orthorhombic Ga$_8$As$_5$Sb$_3$ [#25], $\mathrm{Te_{As}}$ defect (site 1 of 4), 1 in every 10 substituted; r²SCAN; cell length a 4.180 Å; b lattice parameter 8.367 Å; unit cell dimension c 11.73 Å; ⟨d$_{NN}$⟩ (dopant site, 4-fold coordination) 2.729 Å; per-atom volume change ΔV/V$_0$ 2.816 %
LaCo2SiP [I4mm]; GGA-PBEsol; cell length a 3.931 Å; unit cell dimension c 9.826 Å
tetragonal TiPt$_6$Sn [#123], $\mathrm{Al_{Sn}}$ defect, 1 in every 4 substituted; r²SCAN; cell length a 3.952 Å; unit cell dimension c 7.938 Å; ⟨d$_{NN}$⟩ (dopant site, 12-fold coordination) 2.796 Å; per-atom volume change ΔV/V$_0$ -1.288 %
orthorhombic Pb$_7$SSe$_4$Te$_2$ [#42], $\mathrm{Na_{Pb}}$ defect (site 3 of 7), 1 in every 14 substituted; r²SCAN (remark: doubtful: the k-mesh, or the interpolation on it, may be too coarse); cell length a 6.189 Å; b lattice parameter 6.211 Å
rhombohedral Zr$_3$CN [#160], $\mathrm{Hf_{Zr}}$ defect (next to 3 N), 1 in every 21 substituted; r²SCAN; cell length a 3.311 Å; unit cell dimension c 23.84 Å; ⟨d$_{NN}$⟩ (dopant site, 3-fold coordination) 2.220 Å; per-atom volume change ΔV/V$_0$ -0.231 %
Sc4GaN5 [Immm]; HSE; cell length a 3.143 Å; b lattice parameter 4.483 Å; unit cell dimension c 15.63 Å; ρ 4.819 g/cm³; mean distance to the closest neighbouring atom 2.202 Å; shortest interatomic contact 2.172 Å
tetragonal Ga$_2$Al$_3$As$_3$Sb$_2$ [#119]; HSE; cell length a 5.871 Å; b lattice parameter 5.872 Å; unit cell dimension c 29.40 Å; ρ 4.513 g/cm³; mean distance to the closest neighbouring atom 2.530 Å; average bond length from Ga to its 4 closest atoms 2.494 Å
zircon-type TmCrO$_4$; GGA-PBEsol; cell length a 7.087 Å; unit cell dimension c 6.147 Å; ρ 6.131 g/cm³; mean distance to the closest neighbouring atom 1.774 Å; shortest interatomic contact 1.671 Å; vs measured: a = 7.032, c = 6.181 Å (diffraction)
NbAuAl [P-6m2]; r²SCAN; cell length a 4.386 Å; unit cell dimension c 3.037 Å
monoclinic Pb$_4$Cd$_3$SnSe$_8$ [#6]; HSE; cell length a 8.444 Å; b lattice parameter 4.209 Å; unit cell dimension c 12.13 Å
monoclinic Ga$_7$P$_4$Sb$_3$ [#8], $\mathrm{As_{Sb}}$ defect (site 1 of 3), 1 in every 9 substituted; r²SCAN; cell length a 7.009 Å; b lattice parameter 4.047 Å; unit cell dimension c 23.31 Å; ⟨d$_{NN}$⟩ (dopant site, 4-fold coordination) 2.427 Å; per-atom volume change ΔV/V$_0$ -1.250 %
monoclinic Zr$_6$C$_3$O$_2$ [#12]; r²SCAN; cell length a 5.714 Å; b lattice parameter 9.884 Å; unit cell dimension c 5.695 Å; ρ 6.742 g/cm³; mean distance to the closest neighbouring atom 2.268 Å; ∠(a, c) of the conventional cell 109.6 degrees
tetragonal MnFe$_2$Ni$_3$ [#123], $\mathrm{Cu_{Ni}}$ defect (site 3 of 4), doped with 8.33% copper; GGA-PBEsol; cell length a 2.447 Å; unit cell dimension c 21.43 Å; ⟨d$_{NN}$⟩ (dopant site, 12-fold coordination) 2.498 Å; per-atom volume change ΔV/V$_0$ 0.324 %
trigonal Ba$_3$ScSn$_2$O$_9$ [#164]; r²SCAN; cell length a 5.869 Å; unit cell dimension c 7.192 Å
tetragonal Cs$_3$PtO$_4$ [#139], $\mathrm{Se_{O}}$ defect, 1 in every 16 substituted; r²SCAN; cell length a 6.990 Å; unit cell dimension c 7.979 Å; mean nearest-neighbor distance d$_{NN}$ of the dopant site 2.500 Å; per-atom volume change ΔV/V$_0$ 7.479 %
MAX-phase V$_2$GaC, $\mathrm{Si_{Ga}}$ defect, 1 in every 8 substituted; r²SCAN; cell length a 2.919 Å; unit cell dimension c 12.68 Å; ⟨d$_{NN}$⟩ (dopant site, 12-fold coordination) 2.776 Å; per-atom volume change ΔV/V$_0$ -0.652 %